Ba1 Be1 O4 Sn1 (space group Cm) / SevenNet-0+D3(BJ) (machine-learned potential) / volume 16.2 Å³ per atom
Bi1 La1 Na2 S2 Se2 (space group P2/m) / r2SCAN+D4 / mean electronic relative permittivity 6.341 / long-wavelength refractive index (mean over directions) 2.518
HfZrS2Se2 (space group Cm) / PET-MAD-S 1.6+D3(BJ) (machine-learned potential) / volume 23.9 Å³ per atom
Nb1 Pt3 W2 (space group P4/mmm) / DFT (PBEsol) (remark: without LO-TO splitting) / top optical phonon 210 cm⁻¹
Al1 As1 P1 Tl1 (space group Cc) / rev-vdW-DF2 (remark: doubtful: the gap is so narrow that the bands may be inverted) / mean electron mass 0.03 electron masses
MnCoPtNi (space group Pmmm), +0.75% biaxial strain in the (001) plane / r2SCAN meta-GGA / density of states within about 0.2 eV of the Fermi level 0.511 states/eV per atom / mean Fermi velocity 5.194 10⁵ m/s / spin polarisation near the Fermi level -31.64 % / largest spin moment on one atom 3.861 μB / energy relative to the unstrained cell 0.856 meV/atom / mean in-plane stress, positive in tension 1.507 GPa
V3 W5 (space group Im3̄m) / r2SCAN meta-GGA / density 15.01 g/cm³ / mean distance to the nearest neighbour 2.680 Å / lattice constant a 6.190 Å / mean distance from the V site to its 8 nearest neighbours 2.680 Å
EuAgSeF (space group P4/nmm), +1% uniaxial strain along [110] / PBEsol+U / net moment 1.75 μB per atom
Nb3Au (space group Pm-3n), +3% biaxial strain in the (111) plane, other dimensions held / OFR2 / density of states within about 0.2 eV of the Fermi level 1.505 states/eV per atom / energy relative to the unstrained cell 37.46 meV/atom / mean in-plane stress, positive in tension 10.97 GPa
Hf1 La1 Na1 O4 (space group P4/nmm) / DFT (PBEsol) / energy of formation -3.09 eV per atom
Ge2 Mg1 Pt1 Sr1 (space group I4̄m2), under biaxial strain of +2.25% in the (001) plane, other dimensions fixed / r2SCAN meta-GGA / calculated band gap 0.00 eV
Co1 Nb5 (space group P2/m) / MACE-MPA-0 (machine-learned potential) / highest zone-centre vibration of the computed cell 226.0 cm⁻¹
CoGe₂ (cobalt digermanide) (space group Pnnm) / HSE06 hybrid DFT (remark: doubtful: it includes the strain energy of another functional's geometry) / energy of formation 0.11 eV per atom
Al1 As3 In3 Sb1 (space group Pm) / r2SCAN meta-GGA (remark: without LO-TO splitting) / top optical phonon 325 cm⁻¹
c-boron nitride, +1.2% [001] uniaxial strain / non-SCC DFTB (tight binding) (remark: without LO-TO splitting) / top optical phonon 860 cm⁻¹ [lab value: unstrained BN (zinc blende (cubic), F-43m): highest zone-centre phonon 1056 cm⁻¹ (Raman scattering)]
InGa2P3 (space group I-4m2), -3% biaxial strain in the (001) plane / PET-OMat-S (machine-learned potential) / energy relative to the unstrained cell 14.86 meV/atom / mean in-plane stress, positive in tension -3.639 GPa
ordered Ga₀.₅Al₀.₅Sb (space group P3m1), +1% [0001] uniaxial strain / r2SCAN meta-GGA / volume 29.4 Å³ per atom
ordered Si₂.₅Ge₁.₅C (space group R3m), at 4 GPa / GFN1-xTB (tight binding) / density of states within about 0.2 eV of the Fermi level 0.122 states/eV per atom
Nb5Mo3 (space group Cmmm) / SevenNet-0 (machine-learned potential) / energy of formation -0.14 eV per atom
Ti6O (space group P-31m) / HSE06 hybrid DFT / volume 15.0 Å³ per atom [lab value: volume 15.43 Å³/atom (diffraction)]
Al2S2Se (space group Cc) / r2SCAN+SOC / volume 23.3 Å³ per atom
InAl3N4 (space group P3m1), at 4 GPa / DFT (PBEsol) / volume 11.4 Å³ per atom
Li4Be4AsP3 (space group Imm2) / r2SCAN meta-GGA / energy of formation -0.61 eV per atom
SiSe2 (space group Pa-3) / MACE-MPA-0 (machine-learned potential) / lowest optical phonon at the zone centre (negative if imaginary) 51.37 cm⁻¹
NbMoVCrC2 (space group P4mm) / HSEsol / density of states within about 0.2 eV of the Fermi level 0.412 states/eV per atom / shear modulus (Hill average) 187.5 GPa / Young's modulus (Hill average) 466.3 GPa / elastic constant C11 542.8 GPa / elastic constant C12 239.6 GPa / elastic constant C13 152.2 GPa
SrNi2Si2N (space group I4/mmm), +3% uniaxial strain along [100] / r2SCAN-L / density of states within about 0.2 eV of the Fermi level 0.342 states/eV per atom / energy relative to the unstrained cell 5.127 meV/atom / uniaxial stress, positive in tension 3.844 GPa
Bi1 Se6 Y3 (space group Pm) / rVV10 / volume 29.2 Å³ per atom
Hg3 Se2 Te1 (space group P3m1) / DFT (PBEsol) / elastic constant C44 11.35 GPa / Poisson's ratio (Hill average) 0.371 / longitudinal speed of sound in a polycrystal 2.844 km/s / transverse speed of sound in a polycrystal 1.286 km/s / elastic Debye temperature 137.8 K
LuAlNb2O8 (space group Cm) / SevenNet-l3i5 (machine-learned potential) / lowest optical phonon at the zone centre (negative if imaginary) 84.23 cm⁻¹
Cu2 Eu3 Mg2 P4 (space group P3̄m1) / r2SCAN meta-GGA (remark: without LO-TO splitting) / top optical phonon 355 cm⁻¹
TiSnPtS6 (space group R3), at 2 GPa / rVV10 / lowest optical phonon at the zone centre (negative if imaginary) -33.33 cm⁻¹
O1 Sc1 Zr3 (space group Pm3̄m) / r2SCAN meta-GGA / bulk modulus 120 GPa